DFT results

SCAN+rVV10 gives NaIO3 (No. 62) a calculated band gap of 4.18 eV.
HISS predicts that the (10-10) surface plane of Pt2NiAl4 (No. 166) (slab thickness = 6.0 Å) has a calculated band gap of 0.00 eV.
DFT (r2SCAN) predicts that the (110) surface of Pd4Au3 (Immm) (11.4 Å film) has a calculated band gap of 0.00 eV.
GW (G0W0@r2SCAN) gives wolframite NiWO4 (remark: not the ground state) a calculated band gap of 3.57 eV. As measured, it has an optical gap of 3.0 eV (from a Tauc plot that assumes an indirect gap, at room temperature, by optical absorption, on a platelet of compacted powder).
BEEF-vdW predicts that the (110) surface plane of RhCo (No. 99) (slab thickness = 7.4 Å) has a calculated band gap of 0.00 eV.
HSEsol predicts that Ti3Al (P63/mmc) has a calculated band gap of 0.00 eV. When it is measured, the band gap is 0 eV (metallic, no gap).
DFT (r2SCAN) gives the (110) surface of LaSb (P4/mmm) (17.5 Å film) a calculated band gap of 0.00 eV. As measured, bulk LaSb (NaCl type, Fm-3m) has a band gap of 0 eV (a metal, no gap).
hybrid DFT (HSE06) predicts that Cs5CuSb2 (No. 166) has a calculated band gap of 1.39 eV.
TASK predicts that Zr2TiSe6 (No. 162) has a calculated band gap of 0.65 eV.
hybrid DFT (HSE06) predicts that the (110) surface plane of ZrAgZn2 (No. 225) (slab thickness = 9.0 Å) has a calculated band gap of 0.00 eV.
hybrid DFT (HSE06) gives the (110) surface plane of Ta2W2VC5 (No. 139) (slab thickness = 6.5 Å) a calculated band gap of 0.00 eV.
hybrid DFT (HSE06) gives AuAg2In (No. 119) a calculated band gap of 0.00 eV.
HSE12s gives Mg2Pt (I4/mcm) a calculated band gap of 0.00 eV.
DFT (r2SCAN) predicts that a (100)-oriented film of LaCoPO (approx. thickness 10 Å, Y instead of the outermost La) has a calculated band gap of 0.00 eV.
DFT (PBEsol) gives the (010) surface of Sc2CuGa2 (C2/m) (6.2 Å film) a calculated band gap of 0.00 eV.
MGGAC predicts that B3AlNAs2P (No. 38) has a calculated band gap of 0.44 eV.